First-principles data

Pt2SnSr5 (#140) by SevenNet-l3i5 (machine-learned potential) -> formation energy from the elements -0.8 eV per atom
EuO6SrTi2 (#121), under an applied pressure of 4 GPa by r²SCAN -> magnetic moment per atom 0.7 μ_B/atom
CeCs2I6 (#225) by GGA-PBEsol (remark: doubtful) -> hole effective mass (harmonic mean over directions) 0.875 m_e
tetragonal tin monoxide, uniaxial strain ∥ [110]: -1.2% by HSE06+D3(BJ) -> mean atomic volume 16 A^3/atom; vs lab value: unstrained SnO (P4/nmm): volume 18.13 Å³/atom (296 K, diffraction)
Ag7Zn3 (#12) by optB88-vdW -> DOS within ~0.2 eV of EF 0.246 states/eV per atom
Cl2P (#2) by PET-OMAD-S+D3(BJ) (machine-learned potential) (remark: without LO-TO splitting) -> highest-frequency Γ mode without LO–TO splitting 483 1/cm
CsH2I4K (#97) by r²SCAN -> electron band mass 0.71 m_e
Zr2MoAg (P4/mmm) by MACE-MPA-0 (machine-learned potential) -> K0 120 GPa
Pt2Mo-type Ni2V (#71) by GGA-PBEsol -> DOS within ~0.2 eV of EF 0.856 states/eV per atom, mean carrier speed at the Fermi energy 3.491 10⁵ m/s
C2Hf5Zr (#5) by SevenNet-0 (machine-learned potential) -> K0 79 GPa
TiAg6Al5 (Cmmm), +1.5% biaxial strain in the (001) plane by r²SCAN -> mean atomic volume 17 A^3/atom
AgC2K (#131) by PET-OMAD-S (machine-learned potential) -> mean atomic volume 25 A^3/atom
Ag2GeHgS4 (#31), fixed Ag2HgGeSe4 cell by HSE -> computed band gap Eg 1.2 eV
gamma-lanthanum by DFT-LDA -> DOS within ~0.2 eV of EF 3.031 states/eV per atom, mean carrier speed at the Fermi energy 2.843 10⁵ m/s
Ag3Cl5 (#12), uniaxial strain ∥ [010]: +2% by r²SCAN -> maximum distance from Ag to its first-shell neighbors 2.580 angstrom, strain averaged over the two transverse directions -0.210 %
Pd3Co (P63/mmc) by r²SCAN -> magnetic moment per atom 0.8 μ_B/atom; vs lab value: Pd3Co (phase not stated): saturation moment per atom 0.84 μB
SSe3W2 (#156) by r2SCAN+D3(BJ) -> formation energy from the elements -0.7 eV per atom
Ag2InBS4 (I-4) by r²SCAN -> electron band mass 0.20 m_e
TiPt3S4Se4 (P3m1), at 1 GPa by r2SCAN+D3(BJ) -> mean atomic volume 20 A^3/atom
Mo3S4Te2 (#164) by TPSS (remark: doubtful: it includes the strain energy of another functional's geometry) -> formation energy from the elements -0.4 eV per atom
CoHfIrSc (#216) by DFT-LDA -> formation energy from the elements -0.7 eV per atom
S3Se2TeZr3 (#156) by optB88-vdW -> DOS within ~0.2 eV of EF 0.183 states/eV per atom
CdS2Zn (#115), +1.6% (110) biaxial strain by vdW-DF-cx -> strain energy per atom 2.005 meV/atom, direction-averaged in-plane stress σip (positive for tension) 0.886 GPa
Cd5Mg2STe6 (#8) by PET-OMAD-S (machine-learned potential) -> mean atomic volume 32 A^3/atom